According to HISS+SOC, a Ba2TeH2(101) slab (I4/mmm, No. 139) (12.4 Å thick) has a calculated minimum direct band gap of 2.329 eV. At the HSE06 level, a Bi substitutional on Ge in GeSi6C (Amm2, No. 38) (1/4 substitution) (remark: doubtful: it includes the strain energy of another functional's geometry) shows a substitution energy E_sub of 1.8 eV. According to r²SCAN, a Hf4FeSi(110) slab (P4/mcc, No. 124) (9.0 Å thick) has a N(E) within ~0.2 eV of EF of 0.918 states/eV per atom. At the MS2 level, a (001) slab of halite (table salt) (8.4 Å thick) shows a calculated minimum direct band gap of 5.617 eV. In experiments on bulk NaCl (Fm-3m), the band gap is 8.5 eV.